Simulation summary

At the DD-RSH-CAM+SOC level, SrPb₃Se₄ (space group Cmmm) shows a theoretical smallest direct gap of 0.436 eV.
According to WC, YCrF₆ (space group R3̄) (-1.5% biaxial strain in the (0001) plane) has a largest spin moment on one atom of 2.689 μB.
At the HSE06+D3(BJ) level, Bi₂Sb₂SeSTe₄ (space group P2/m) (remark: doubtful: it includes the strain energy of another functional's geometry) shows an energy of mixing from BiSbSeTe2 and BiSbSTe2 in the P2/m structure of 4.030 meV/atom.
At the PBEsol level, W2GeP (space group P4mm) (remark: without LO-TO splitting) shows a highest zone-center phonon frequency of 316 cm⁻¹.
According to OFR2, BaPtSn₃ (space group I4mm) (on the lattice of BaPtGe3) has a density of states within about 0.2 eV of the Fermi level of 0.279 states/eV per atom.
According to LDA, NaIrSSe (space group R3m) has a formation energy of -0.7 eV per atom.
According to HSE06, Cs2Pd3Se4 (space group Fmmm) (on the lattice of Cs2Ni3Se4) has a mean distance to the nearest neighbour of 2.697 Å and a mean distance from the Pd site to its 4 nearest neighbours of 2.442 Å.
According to HSE06, Ti2RuAl3 (space group P3m1) has a theoretical band gap of 0.0 eV.
At the HSE06 level, TiCuZnIn (space group F4̄3m) shows a lowest optical phonon at the zone centre (negative if imaginary) of 133.4 cm⁻¹.
At the PBEsol level, LaYSc₂Au₄Al₄ (space group C2/m) (on the lattice of LaYSc2Au4Ga4) shows a density of states within about 0.4 eV of the Fermi level of 0.588 states/eV per atom.
According to PBEsol, Ba₂MgIn₃ (space group Cm) has an elastic Debye temperature of 198.8 K.
At the PET-MAD-S 1.6 (machine-learned potential) level, wurtzite ZnTe (space group P63mc) shows a volume of 29 Å³ per atom. When it is measured, the volume is 27.59 Å³/atom (diffraction).
At the PBEsol level, ordered Hf₀.₇₅Zr₁.₂₅S (space group Cm) shows a volume of 19 Å³ per atom.
According to HSE06, Hf5TiS6 (space group P-62m) has a lowest optical phonon at the zone centre (negative if imaginary) of 133.0 cm⁻¹.
At the r2SCAN level, Mg₂RuIn₂Ga (space group C2/m) shows a density of states within about 0.4 eV of the Fermi level of 0.403 states/eV per atom and a highest zone-centre vibration of the computed cell of 277.4 cm⁻¹.
According to PET-OMat-S (machine-learned potential), CuSc4AlTe8 (space group P-42m) has a formation energy of -0.7 eV per atom.
According to HISS, CsRbSn₂O₃ (space group R3̄m) (-2.4% biaxial strain in the (10-10) plane, other dimensions held) (remark: without LO-TO splitting) has a highest zone-center phonon frequency of 750 cm⁻¹.
At the SCAN level, SrB₂C₂ (space group P4/mbm) shows a formation energy of -0.4 eV per atom.
At the r2SCAN level, Pt8NiAg (space group P2/m) (remark: doubtful) shows a transverse speed of sound in a polycrystal of 1.895 km/s and an elastic Debye temperature of 257.4 K.
At the HSE06 level, Ti3Ir2ZnGa2Al (space group Amm2) shows a density of states within about 0.2 eV of the Fermi level of 0.576 states/eV per atom.
At the PBEsol level, Ta₂WMoN₄ (space group Amm2) shows a formation energy of -0.9 eV per atom.
According to r2SCAN+D3(BJ), gray Se (at 6 GPa) has a lattice constant a of 3.861 Å, a lattice constant c of 5.110 Å, a density of 5.965 g/cm³ and a change in volume of -18.61 %. Experiment gives Se (gray (metallic), hexagonal, P3121) at ambient pressure a density of 4.81 g/cm³ (293 K). Experiment gives Se (hexagonal, P3121) at ambient pressure a = 4.36 Å (298 K).
At the HISS level, In3GaS4Te2 (space group Cm) shows a theoretical band gap of 0.8 eV.
At the r2SCAN level, Ca₂Mg₄Te₃S₃ (space group C2/m) shows a volume of 24 Å³ per atom.
At the HSE06 level, Cd₃HgS₂Te₂ (space group R3m) shows a theoretical band gap of 0.5 eV.
At the PET-OMat-S (machine-learned potential) level, Mn₂Fe₇ (space group P3̄1m) (remark: not the ground state) shows an elastic constant C44 of 64.39 GPa, a Poisson's ratio (Hill average) of -0.407, a longitudinal speed of sound in a polycrystal of 3.583 km/s, a transverse speed of sound in a polycrystal of 2.877 km/s and an elastic Debye temperature of 411.4 K.
According to PBEsol, ZrNb₂ (space group Cmcm) has a bulk modulus of 137 GPa.
At the MS0 level, Pr₂Zr₂O₅S₂ (space group I4/mmm) shows a net magnetic moment of 0.4 μB per atom.
At the r2SCAN level, ZrRuAg₂ (space group I4/mmm) shows a density of 10.02 g/cm³, a mean distance to the nearest neighbour of 2.703 Å, a lattice constant a of 3.822 Å, a lattice constant c of 9.259 Å and a mean distance from the Ru site to its 12 nearest neighbours of 2.902 Å.
According to r2SCAN, Zr4NiPd (space group P4/mmm) has a lowest optical phonon at the zone centre (negative if imaginary) of 66.02 cm⁻¹.
At the LDA level, Bi₄SOSe₂Cl₄ (space group Cm) (+1.5% uniaxial strain along [001]) shows an energy relative to the unstrained cell of 0.474 meV/atom and a uniaxial stress, positive in tension of 0.419 GPa.
At the HSE12s level, MgZn₂O₃ (space group I4̄m2) (-0.75% biaxial strain in the (110) plane) shows a theoretical band gap of 3.6 eV. Measurements on MgZn2O3 (alloy, P63mc) find a band gap of 3.99 eV (film, optical transmission).